Calculations on B1 rubidium iodide with PBEsol yield a bulk modulus B of 11 GPa. When it is measured, the bulk modulus is 10.6 GPa (rocksalt, 293 K).
Calculations on Heusler ZrNi2In (Fm-3m) with PET-OMAD-S (machine-learned potential) yield a bulk modulus B of 144 GPa.
With PBEsol, we obtain for cubic boron nitride a bulk modulus B of 385 GPa. As measured, it has a bulk modulus of 400 GPa (zinc blende, Brillouin scattering).
Calculations on rocksalt sodium bromide with PBEsol yield a bulk modulus B of 22 GPa. Experimentally, it has a bulk modulus of 19.47 GPa (298 K, isothermal).
With r²SCAN, we obtain for Hf2TaC3 (hafnium tantalum carbide) (P-3m1) a bulk modulus B of 277 GPa.
Calculations on metacinnabar (mercury sulfide) with PBE yield a bulk modulus B of 50 GPa. When HgS (cinnabar, P3121) is measured, the bulk modulus is 19.4 GPa (powder, compressibility data).
With PBEsol, we obtain for rutile SnO2 (P42/mnm) (-2.4% biaxial strain in the (001) plane) a bulk modulus B of 220 GPa. In experiments on unstrained SnO2 (rutile, P42/mnm), the bulk modulus is 212.3 GPa.
With PBEsol, we obtain for CdMgS2 (cadmium magnesium sulfide) (R3m) a bulk modulus B of 59 GPa.
With PBE, we obtain for CsCl-type PdCa a bulk modulus B of 56 GPa.
With Stillinger-Weber (force field), we obtain for CdZn2S2Te (P3m1) a bulk modulus B of 83 GPa.
With PBEsol, we obtain for B2 cobalt aluminide a bulk modulus B of 196 GPa. Experimentally, it has a bulk modulus of 162 GPa (CsCl type).
Calculations on AlB2-type niobium diboride with r²SCAN yield a bulk modulus B of 296 GPa.